Simulation summary

CaMg14Nb (P-6m2, #187), biaxial ε∥ = +1.6%, (0001) plane by DFT (PBEsol) -> atomic volume 23.3 Å³/atom
B2 cesium iodide by DFT (r2SCAN) -> atomic volume 49.1 Å³/atom [experimental value: volume = 47.62 Å³/atom (diffraction)]
CoPtNi (P3m1, #156), ε_[11-20] = -0.75%, uniaxial by SevenNet-l3i5 (machine-learned potential) -> atomic volume 13.0 Å³/atom
high-temperature Ru2Ge3, biaxial ε∥ = -0.75%, (001) plane by DFT (LDA) -> atomic volume 14.7 Å³/atom [experimental value: unstrained Ru2Ge3 (P-4c2): volume = 14.76 Å³/atom (diffraction)]
Al2NP (P3m1, #156) by rev-vdW-DF2 -> atomic volume 15.1 Å³/atom
W7Cr (C2/m) by GFN1-xTB (tight binding) -> atomic volume 16.5 Å³/atom
Cs2Zn3N2Te (P6/mmm, #191) by DFT (PBE) -> atomic volume 31.4 Å³/atom
fcc silver, ε_[110] = -1.5%, uniaxial by EAM (force field) -> atomic volume 17.0 Å³/atom [experimental value: unstrained Ag (Fm-3m): volume = 16.87 Å³/atom (diffraction)]
L12 MnNi3 (Pm-3m, #221), biaxial ε∥ = -1.5%, (001) plane by MEAM (force field) -> atomic volume 11.2 Å³/atom [experimental value: unstrained MnNi3 (Pm-3m): volume = 11.60 Å³/atom (diffraction)]
R-phase bismuth ferrite, at p = 4 GPa by DFT (r2SCAN) -> atomic volume 12.0 Å³/atom [experimental value: BiFeO3 (R3c) at ambient pressure: volume = 12.36 Å³/atom (296 K, diffraction)]
SiS2-type beryllium chloride, biaxial ε∥ = +3.6%, (001) plane by r2SCAN+D3(BJ) -> atomic volume 23.4 Å³/atom [experimental value: unstrained BeCl2 (Ibam): volume = 22.58 Å³/atom (diffraction)]
cubic rubidium hexafluorosilicate by DFT (r2SCAN) -> atomic volume 16.5 Å³/atom
rutile SnO2 (P42/mnm) by MACE-MPA-0 (machine-learned potential) -> atomic volume 12.5 Å³/atom [experimental value: volume = 11.97 Å³/atom (diffraction)]
Ti4MoN5 (R-3m) by GFN1-xTB (tight binding) -> atomic volume 9.6 Å³/atom
Na3Cr3GeO8 (P2/m), -2% uniaxial strain along [010] by DFT (PBEsol) -> atomic volume 10.6 Å³/atom
ordered In0.5Ga0.5P0.5As0.5 (R3m, #160) by DFT (PBE) -> atomic volume 25.1 Å³/atom